Calculated properties

formula & symmetry & system & functional & remark & result & measured \\
\hline
CaMgHgF6 & Imm2 & - & r²SCAN & - & formation energy from the elements -3.14 eV atom⁻¹ & - \\
BiCa₂Sb₂ & Immm, #71 & -1.2% biaxial strain in the (100) plane & rMS-RPBEl & - & computed band gap 0.00 eV & - \\
Sn₂CdPb₃Se₆ & Amm2, #38 & - & rev-vdW-DF2 & - & DOS near E_F (about ±0.4 eV) 0.065 states/eV per atom & - \\
half-Heusler PdTiGe & - & -0.75% biaxial strain in the (110) plane & HSE06 & - & computed direct gap E_g,dir 2.014 eV; strain energy 1.516 meV atom⁻¹; ⟨σ_∥⟩ (tension positive) -2.040 GPa & - \\
Be₄SeO₇ & F-43m, #216 & - & G0W0+BSE & - & E_b (lowest direct exciton) 0.463 eV; index of refraction at 589 nm (excitons included) 1.793 & - \\
Li5NCl2 & Immm & - & HSE06 & doubtful: it includes the strain energy of another functional's geometry & formation energy from the elements -1.18 eV atom⁻¹ & - \\
Cu₅Ag & P4/mmm, #123 & - & rev-vdW-DF2 & - & DOS near E_F (about ±0.2 eV) 0.304 states/eV per atom & - \\
Ru₃As₇P₅ & P1, #1 & +2% uniaxial strain along [010] & PBE0 & - & computed band gap 2.01 eV & - \\
3R-MoSe2 & R3m & - & HSE06+D3 & without LO-TO splitting & highest Γ-point phonon frequency 371 cm^-1 & MoSe2 (2H, P63/mmc): highest zone-centre phonon 353 cm⁻¹ (few layers, film, 2 layers, 300 K, confocal Raman) \\
SnSi6C & Pm & - & r²SCAN & - & V/N 18.6 Å3/atom & - \\
Hf4CuGaC2 & P-6m2 & - & SevenNet-0 (machine-learned potential) & - & V/N 16.2 Å3/atom & - \\
Sn₂ZrSe₆ & P-3m1, #164 & - & rVV10 & - & Hill-averaged shear modulus G_H 18.15 GPa; Hill Young's modulus E_H 46.33 GPa; C11 97.57 GPa; C12 26.38 GPa; C13 16.42 GPa & - \\